Crystal & Symmetry & System & Method & Remark & Result & lab value \\
\hline
wolframite-type GaTaO$_4$ & P2/c & -2.4% biaxial strain in the (001) plane & B3LYP & without LO-TO splitting & highest zone-center phonon frequency 865 cm-1 & - \\
rhombohedral YSc$_2$AlN$_4$ & R$\bar{3}$m & - & DFT-r2SCAN & - & volume 11.4 Å³/atom & - \\
ZrTiZn10 & C2/m & - & PET-OMAD-S (machine-learned potential) & - & bulk modulus 98 GPa & - \\
monoclinic Ga$_3$Al$_2$N$_4$As & Cm & - & DFT (LDA) & doubtful: it includes the strain energy of another functional's geometry & formation energy -0.88 eV/atom & - \\
Sn2As2STe4 & P-3m1 & - & rVV10 & - & elastic constant C33 51.24 GPa; elastic constant C44 34.21 GPa; Poisson's ratio (Hill average) 0.245 & - \\
Rb2TlSbO4 & Imm2 & - & DFT-r2SCAN & - & formation energy -1.49 eV/atom & - \\
BeZn2CdTe4 & Pm & - & PET-MAD-S 1.6 (machine-learned potential) & - & shear modulus (Hill average) 23.15 GPa; Young's modulus (Hill average) 59.65 GPa; Poisson's ratio (Hill average) 0.289; longitudinal speed of sound in a polycrystal 3.740 km/s; transverse speed of sound in a polycrystal 2.039 km/s; elastic Debye temperature 221.8 K & - \\
trigonal Cd$_2$ZnSe$_2$Te & P3m1 & - & PET-MAD-S 1.6 (machine-learned potential) & - & shear modulus (Hill average) 18.15 GPa; Young's modulus (Hill average) 48.27 GPa; elastic constant C11 75.74 GPa; elastic constant C12 34.44 GPa; elastic constant C13 30.29 GPa; elastic constant C33 82.95 GPa & - \\
Y2BiO2 & I4/mmm & +3% uniaxial strain along [100] & HISS & - & lowest optical phonon at the zone centre (negative if imaginary) 56.08 cm⁻¹ & - \\
monoclinic HfO$_2$ & P2$_1$/c & - & PET-OMAD-S+D3(BJ) (machine-learned potential) & - & mean lattice thermal conductivity at 300 K 14.15 W/(m K); mean lattice thermal conductivity at 300 K with a single isotope of each element 14.21 W/(m K) & thermal conductivity = 1.14 W/(m K) (monoclinic) \\
rhombohedral NaH$_3$N$_3$C$_3$O$_3$Cl & R3m & -2.25% biaxial strain in the (0001) plane & DFT-PBEsol & - & calculated smallest direct gap 4.861 eV & - \\
orthorhombic Mg$_3$TaN$_3$ & Cmcm & -1% biaxial strain in the (100) plane & MACE-MPA-0 (machine-learned potential) & - & volume 13.0 Å³/atom & - \\
tetragonal MgCu$_2$HfTe$_4$ & I$\bar{4}$2m & - & DFT-r2SCAN & - & lowest optical phonon at the zone centre (negative if imaginary) 45.88 cm⁻¹ & - \\
Ta2VRh & P4/mmm & - & DFT-r2SCAN & - & density of states within about 0.2 eV of the Fermi level 0.820 states/eV per atom; mean Fermi velocity 3.486 10⁵ m/s; Drude plasma energy (mean over directions) 4.696 eV; Drude plasma energy (in the basal plane) 5.102 eV; Drude plasma energy (along c) 3.752 eV; resistivity times mean free path, ρλ (mean over directions) 9.489 10⁻¹⁶ Ω m² & - \\
rhombohedral CsAuF$_6$ & R$\bar{3}$m & +1% biaxial strain in the (0001) plane & DFT-PBEsol & - & volume 19.1 Å³/atom & - \\
CsCl-type RuAl & - & - & DFT-r2SCAN & - & density of states within about 0.4 eV of the Fermi level 0.742 states/eV per atom; shear modulus (Hill average) 118.5 GPa; Young's modulus (Hill average) 301.9 GPa; elastic constant C11 352.7 GPa; elastic constant C12 158.5 GPa; elastic constant C44 135.3 GPa & shear modulus = 106 GPa (polycrystal, experimental column of Table 8), Young's modulus = 267 GPa \\
VSe & P63/mmc & +2% uniaxial strain along [0001] & DFT-HSE06 & not the ground state & net magnetic moment 1.50 μB/atom & - \\
monoclinic WAlO$_4$ & C2/m & - & vdW-DF3-opt2 & - & calculated band gap 1.13 eV & - \\
tetragonal IrAgSn$_4$ & P4/mmm & - & PET-OMat-S (machine-learned potential) & - & elastic constant C44 13.61 GPa; Poisson's ratio (Hill average) 0.392; longitudinal speed of sound in a polycrystal 3.044 km/s; transverse speed of sound in a polycrystal 1.281 km/s; elastic Debye temperature 149.3 K & - \\
monoclinic HgGa$_2$Se$_2$Te$_2$ & C2 & - & evGW0@r2SCAN & - & calculated band gap 1.69 eV & - \\
orthorhombic W$_2$SiGe & Pmmm & - & TPSS & doubtful: it includes the strain energy of another functional's geometry & formation energy 0.31 eV/atom & - \\
orthorhombic La$_2$S$_3$ & Fddd & - & DFT-r2SCAN & - & volume 31.9 Å³/atom & La2S3 (Pnma): volume = 25.78 Å³/atom (diffraction) \\
triclinic Sn$_3$PO$_4$F$_3$ & P1 & on the lattice of Ge3PO4F3 & DFT-PBEsol & - & static dielectric constant 17.5 & - \\
rhombohedral In$_4$BN$_4$Sb & R3m & at 3 GPa & DFT-HSE06 & doubtful & density of states within about 0.2 eV of the Fermi level 0.079 states/eV per atom & - \\